DFT results

compound	symmetry	case	functional	remark	ionization potential [eV]	lab value
Al4GaP3As2 (1 0 0)	Imm2	4.0-Å-thick slab	revPBE	-	5.7	-
SnGeH	-	sheet, with Cl for the outermost H	DFT-PBEsol	doubtful: the k-points may have missed a band edge, or a crossing of bands	6.3	-
Si2GeSn (11-20)	R3m	4.1 Å thick hydrogen-passivated film	DFT-r2SCAN	-	5.2	-
indium sulfide InS	P63/mmc	2D sheet, 2 monolayers	DFT (LDA)	-	6.3	-
cubic KBH4	F-43m	(110) surface, 11.9 Å film	DFT (LDA)	-	6.5	-
Zn2PI (11-20)	R3m	8.1-Å-thick slab	HSE06@PBE	-	6.0	-
zinc-blende InP (1 1 0)	-	8.3-Å-thick slab	HSE06@PBE	-	5.6	ionisation energy 5.85 eV ((110) face, photoemission)
magnesium cadmium oxide Mg2CdO3	Immm	(0 1 0)-oriented surface, 8.9-Å-thick slab	rVV10	-	5.2	-